Computed values

| compound | symmetry | system | method | remark | result | experiment |
|---|---|---|---|---|---|---|
| NbNiAs | Pnma | (210) surface, no spin | PBEsol | - | work function 4.5 eV | - |
| anti-Ruddlesden–Popper Ca4As2O | I4/mmm | - | r²SCAN | - | volume per atom 23 Å3/atom | - |
| Rb4K2CdP2Te | R-3m, No. 166 | - | r²SCAN | - | volumetric mass density 2.82 g cm⁻³; signed distance to the hull of all other phases (positive above) 6 meV/atom; cohesive energy of the solid 2.16 eV per atom | - |
| zinc blende GaAs | F-43m, No. 216 | - | r²SCAN | - | volume per atom 23 Å3/atom | volume = 22.59 Å³/atom (diffraction) |
| Co3Ru | P-6m2 | - | r²SCAN | - | formation energy 0.1 eV per atom | - |
| HfV4O6 | C2, No. 5 | - | r²SCAN+U | - | bulk modulus 159 GPa | - |
| Li8SiSe6 | I-4, No. 82 | - | HSEsol | - | computed electronic band gap 3.2 eV | - |
| Hf3W2Tc4Zn | P4/mmm | - | a learned potential, at 300 K with vibrations, on a structure that the potential relaxed and DFT didn't | - | volume at 300 K from a machine-learned potential including vibrational effects 16.47 Å3/atom | - |
| AgHg2InTe4 | P-42m, No. 111 | - | r²SCAN+rVV10 | - | volume per atom 34 Å3/atom | - |
| NiFe2SiO6 | P-3, No. 147 | - | r²SCAN+U | - | formation energy -2.0 eV per atom | - |
| ZrFeAl4 | P4/mmm, No. 123 | - | r²SCAN | - | bulk modulus 116 GPa | - |
| Zn2TiTe4 | P2, No. 3 | - | r²SCAN+rVV10 | - | formation energy -0.6 eV per atom | - |
| DyVO4 | I41/amd | - | r²SCAN, harmonic | - | r2SCAN wavenumber of the lowest Γ-point optical phonon (negative when imaginary) 92 cm-1; highest zone-centre mode frequency from r²SCAN, neglecting LO–TO splitting 918 cm-1; lowest cell-doubling phonon frequency (r2SCAN, negative if imaginary) 51 cm-1; largest imaginary phonon frequency (r2SCAN, given as negative, 0 if none) 0 cm-1; ω_max (r2SCAN) 974 cm-1; average phonon frequency (r2SCAN) 386 cm-1 | highest zone-centre phonon = 889 cm⁻¹ (Raman) |
| La2HfO4 | Cmce | - | r²SCAN | - | volume per atom 17 Å3/atom | - |
| ScTiNbO6 | P-421m | no spin | r²SCAN | - | computed electronic band gap 2.6 eV | - |
| BaGa5Si3 | Pm, No. 6 | - | r²SCAN | - | net magnetic moment μ 0.0 μ_B/atom | - |
| BaAg4O3 | P-1 | - | r²SCAN | - | volume per atom 17 Å3/atom | - |
| LaScC2 | C2/m, No. 12 | - | r²SCAN+rVV10 | - | computed electronic band gap 0.0 eV | - |
| Sc4MnRh6Si6 | Im-3m, No. 229 | - | r²SCAN | - | formation energy -1.0 eV per atom | - |
| CrPdAl3 | P3m1, No. 156 | - | r²SCAN | - | volume per atom 16 Å3/atom | - |
| K2LiTi5O12 | P1, No. 1 | - | r²SCAN+U | - | formation energy -2.9 eV per atom | - |
| Sb2Te3 | R-3m, No. 166 | - | vdW-DF3-opt2 | - | volumetric mass density 6.33 g cm⁻³; signed distance to the hull of all other phases (positive above) -26 meV/atom; N(EF) 0.00 per eV per atom | Sb2Te3 (tetradymite, R-3m): density = 6.44 g/cm³ |
| Y2Fe2GaGe3 | Amm2 | double counting: fixed, bands: r2scan, kelvin: 600 | r²SCAN+DMFT at 600 K with a fixed double counting | - | magnetic-ion contribution to the states at the poorer edge of the DMFT gap (0 if there is no gap or a wide band sets it) 0.00 % | - |
| Cu4Bi2O | P2_1/m, No. 11 | - | r²SCAN+rVV10 | - | volume per atom 17 Å3/atom | - |
| Sr4CaO5 | I4/m, No. 87 | - | diffusion Monte Carlo on cohesion (with LDA's fixed nodes) | - | diffusion Monte Carlo cohesive energy 5.27 eV per atom | - |
| LiO2 | Pbca | - | r²SCAN+rVV10 | - | volume per atom 9 Å3/atom | LiO2 (Fm-3m): volume = 8.59 Å³/atom (diffraction) |
| AgFeF5 | C2/c, No. 15 | - | r²SCAN+U | - | volume per atom 14 Å3/atom | - |
| CsAuBr3 | C2/m | - | r²SCAN+rVV10 | - | volumetric mass density 5.53 g cm⁻³; signed distance to the hull of all other phases (positive above) 56 meV/atom; cohesive energy of the solid 2.78 eV per atom | - |
| AlVSeS3 | P-1, No. 2 | - | r²SCAN+rVV10 | - | computed electronic band gap 0.1 eV | - |
| Sc2WTe5 | P312 | - | r²SCAN+rVV10 | - | formation energy -0.9 eV per atom | - |
| Bi2IrSe5 | C2/m, No. 12 | - | r²SCAN+rVV10 | - | formation energy -0.3 eV per atom | - |
| Nd13Co18H24 | P4/mmm | - | r²SCAN | 4f moments left out; the magnetic order is undecided | net magnetic moment μ 0.6 μ_B/atom | - |